Simulation summary

Compound; Symmetry; Case; Theory; Result; expt.
trigonal Zr₃Hf₃O₂; P321; -; PBEsol; "a 5.545 Å; cell parameter along the c axis 5.119 Å; ρ 10.25 g/cm3; mean nearest-neighbour distance 2.232 Å; mean interatomic distance between zirconium and its 2 nearest neighbouring atoms 2.261 Å"; -
HfZrTaSe6; P312; -; PBE+D3(BJ); "a 6.266 Å; cell parameter along the c axis 6.070 Å; ρ 7.438 g/cm3; mean nearest-neighbour distance 2.621 Å; mean spacing of neighbouring layers 6.070 Å"; -
rhombohedral AlBiO₃; -; -; PBE; "a 5.421 Å; cell parameter along the c axis 13.46 Å; ρ 8.255 g/cm3; mean nearest-neighbour distance 1.984 Å; mean interatomic distance between bismuth and its 6 nearest neighbouring atoms 2.427 Å"; a = 5.375, c = 13.393 Å (trigonal), density = 8.201 g/cm³ (perovskite, from unit-cell volume)
monoclinic Zn₃Cd₄BeTe₈; Pm; Ga incorporated on the Zn sublattice (Ga_Zn) (site 1 of 3), 1 in 6; LDA; "a 7.547 Å; unit cell dimension b 4.355 Å; cell parameter along the c axis 14.29 Å; average distance from the dopant site to its 4 nearest neighbors 2.727 Å; volume change per atom 1.077 %"; -
orthorhombic WSiGe; Pmmn; -; PBE; "a 3.282 Å; unit cell dimension b 8.068 Å; cell parameter along the c axis 6.592 Å"; -
orthorhombic zinc metasilicate (ZnSiO₃); Ibam; In incorporated on the Si sublattice (In_Si), 12.5% In; PBEsol; "a 9.357 Å; unit cell dimension b 11.04 Å; cell parameter along the c axis 5.514 Å; average distance from the dopant site to its 4 nearest neighbors 2.015 Å; volume change per atom 1.261 %"; -
Hf3Zr2N5; Immm; -; PBEsol; "a 3.190 Å; unit cell dimension b 4.514 Å; cell parameter along the c axis 15.99 Å"; -
trigonal Sn₃S₂Se₄; P3m1; -; PBE+D3(BJ); "a 3.783 Å; cell parameter along the c axis 17.82 Å"; -
tetragonal PtSrGe₃; I4mm; -; PBEsol; "a 4.482 Å; cell parameter along the c axis 10.10 Å"; a = 4.486, c = 10.136 Å (X-ray powder diffraction)
trigonal Sn₂S₂SeTe; P3m1; -; r²SCAN+D3(BJ); "a 3.806 Å; cell parameter along the c axis 12.37 Å"; -
IrTiO₄; -; (100)-oriented film, about 10 Å thick ({110} on the underlying tetragonal axes); PBEsol; "a 3.058 Å; unit cell dimension b 6.442 Å; mean nearest-neighbour distance 1.919 Å; out-of-plane distance between the outermost atoms 8.779 Å"; -
TaNbC2; P3; -; r2SCAN; "a 5.306 Å; cell parameter along the c axis 6.001 Å"; -
double perovskite NbScBa₂O₆; -; Ti incorporated on the Nb sublattice (Ti_Nb), 1 in 4; r2SCAN; "a 8.231 Å; average distance from the dopant site to its 6 nearest neighbors 1.993 Å; volume change per atom -0.500 %"; -
monoclinic ZrSSe; C2/m; N incorporated on the S sublattice (N_S), 12.5% N; PBE+D3(BJ); "a 13.28 Å; unit cell dimension b 3.666 Å; cell parameter along the c axis 6.353 Å; average distance from the dopant site to its 3 nearest neighbors 2.064 Å; volume change per atom -1.934 %"; -
tsumoite (bismuth monotelluride); -; Br incorporated on the Te sublattice (Br_Te) (site 2 of 3), 1 in 18; PBE+D3(BJ); "a 4.448 Å; cell parameter along the c axis 23.58 Å; average distance from the dopant site to its 3 nearest neighbors 3.130 Å; volume change per atom 0.345 %"; -
SnSi3O8; Cmmm; -; PBE; "a 6.094 Å; unit cell dimension b 6.290 Å; cell parameter along the c axis 5.704 Å"; -
orthorhombic vanadium(III) oxide chloride (VOCl); Pmmn; Se incorporated on the Cl sublattice (Se_Cl), under +1.5% of biaxial strain in the (001) plane, 12.5% Se; rVV10; "a 3.429 Å; unit cell dimension b 3.790 Å; cell parameter along the c axis 7.753 Å; average distance from the dopant site to its 2 nearest neighbors 2.364 Å; volume change per atom 0.748 %"; -
trigonal Nb₂TaTiC₂; P3m1; -; PBEsol; "a 3.082 Å; cell parameter along the c axis 9.817 Å"; -
In3GaN4; P-42m; under +0.75% of biaxial strain in the (001) plane; PBEsol; "a 4.900 Å; cell parameter along the c axis 4.797 Å"; -
orthorhombic ZrHf₃O₈; Pmm2; N incorporated on the O sublattice (N_O) (site 3 of 6), 6.25% N; PBEsol; "a 3.573 Å; unit cell dimension b 7.237 Å; cell parameter along the c axis 5.131 Å; average distance from the dopant site to its 2 nearest neighbors 2.078 Å; volume change per atom 0.611 %"; -
TiP-type HfP; P63/mmc; -; r2SCAN; "a 3.665 Å; cell parameter along the c axis 12.35 Å; ρ 9.683 g/cm3; mean nearest-neighbour distance 2.589 Å; min. internuclear distance 2.556 Å"; a = 3.65, c = 12.37 Å (hexagonal), density = 9.78 g/cm³ (hexagonal, theoretical density)
LuNi4P2; P42/mnm; -; PBEsol; "a 6.941 Å; cell parameter along the c axis 3.545 Å; ρ 9.173 g/cm3; mean nearest-neighbour distance 2.329 Å; min. internuclear distance 2.260 Å"; a = 7.047, c = 3.583 Å (polycrystal, powder X-ray diffraction)
rhombohedral GeBiSbTe₄; R3m; -; rev-vdW-DF2; "a 4.322 Å; cell parameter along the c axis 41.34 Å; ρ 6.807 g/cm3; mean nearest-neighbour distance 3.023 Å; mean spacing of neighbouring layers 13.78 Å"; -
rutile hafnium dioxide; -; F incorporated on the O sublattice (F_O), 6.25% F; r2SCAN; "a 4.841 Å; cell parameter along the c axis 3.207 Å; average distance from the dopant site to its 3 nearest neighbors 2.251 Å; volume change per atom 1.016 %"; -